formula, space group, case, theory, calculated E_g [eV], measured
fluorite CaF2(311) surface, -, 9.7 Å film, HSE06@PBE, 7.92, bulk CaF2 (Fm-3m): band gap 12.0 eV (298 K)
intermetallic LaIn3(111) surface, Pm-3m, 8.2 Å film, PBEsol+D3(BJ), 0.00, "bulk LaIn3 (Pm-3m): band gap 0 eV (a metal, no gap)"
3R-WS2, R3m, -, PBE0@PBE, 2.01, optical gap 2.07 eV (3R)
In4GaP2As3, Imm2, "(100) surface, 6.4 Å film", DFT-PBE, 0.46, -